Computed values

We ran DFT (r2SCAN) on Sb substituting for Ge (next to 4 Sn) in SnGe2 in I-4m2 (1 in 20) and found that its lattice constant a is 4.266 Å, its lattice constant c is 18.08 Å, its mean distance from the doped site to its 4 nearest neighbours is 2.830 Å and its change in volume per atom is 2.369 %.
We ran DFT (r2SCAN) on the point defect Si_Mo in monoclinic MoAl₅ in C2/c (1 in 6) and found that its density of states within about 0.4 eV of the Fermi level is 0.329 states/eV per atom.
When the (010) surface of orthorhombic BaCaO₂ in Pnma (3.7 Å film) is calculated with r2SCAN+rVV10, the electron affinity is 0.88 eV.
We ran DFT (r2SCAN) on Cu2CdSiS4 in I-42m and found that its calculated smallest direct gap is 1.404 eV. As measured, Cu2CdSiS4 (orthorhombic, Pmn21) has a band gap of 2.45 eV.
We ran DFT (PBEsol) on HgGeSe in P3m1 and found that its density of states within about 0.4 eV of the Fermi level is 0.220 states/eV per atom.
When orthorhombic GaIn₅P₃Sb₃ in Pmm2 is calculated with DFT (r2SCAN), the elastic Debye temperature is 256.3 K.
We ran DFT (r2SCAN) on a neutral Zr vacancy in ZrRhPdAl in I-4m2 (32-atom cell) and found that its mean outward shift of the defect site's first shell of neighbours is -0.072 Å and its largest shift of a host atom is 0.166 Å.
We ran DFT (r2SCAN) on the (110) surface of tetragonal CaY₂Cu in P4/mmm (12.4 Å film) and found that its work function is 2.96 eV.
We ran mBEEF on Zr substituting for Hf in Hf2WCr3 in R-3m (12.5% Zr) and found that its density of states within about 0.4 eV of the Fermi level is 0.703 states/eV per atom.
We ran r2SCAN+rVV10 on Au substituting for Mo in wolframite-type NiMoO4 in P2/c (1 in 4) (remark: not the ground state) and found that its calculated widest gap near the Fermi level is 0.319 eV and its calculated gap between filled and empty levels is 0.137 eV. Measurements on undoped NiMoO4 (P2/c) find a band gap of 1.7 eV (polycrystal, 295 K, optical reflectance edge).
When the point defect Sc_Y in orthorhombic La₃YSb₄ in Cmmm (1 in 4) is calculated with HISS, the density of states within about 0.4 eV of the Fermi level is 0.073 states/eV per atom.
We ran r2SCAN+D3(BJ) on monoclinic Y₅Sc₃C₂N₂S₄ in Cm and found that its formation energy is -1.93 eV/atom.
We ran BEEF-vdW on the (11-20) surface of SrCa2Mg2Ga2 in R-3m (4.8 Å film) (remark: doubtful: it includes the strain energy of another functional's geometry) and found that its surface energy is 0.61 J/m2.
We ran DFT (PBEsol) on orthorhombic RuRhPtAl₃ in Amm2 (remark: without LO-TO splitting) and found that its highest zone-center phonon is 349 cm-1.
We ran DFT (r2SCAN) on tetragonal Cu₂CoBr₄ in I4̄2m and found that its magnetic moment is 0.43 μB/atom.
When tetragonal Ba₂Sr₂Zn in I4/mmm is calculated with r2SCAN+SOC (remark: doubtful: it includes the strain energy of another functional's geometry), the formation energy is -0.08 eV/atom.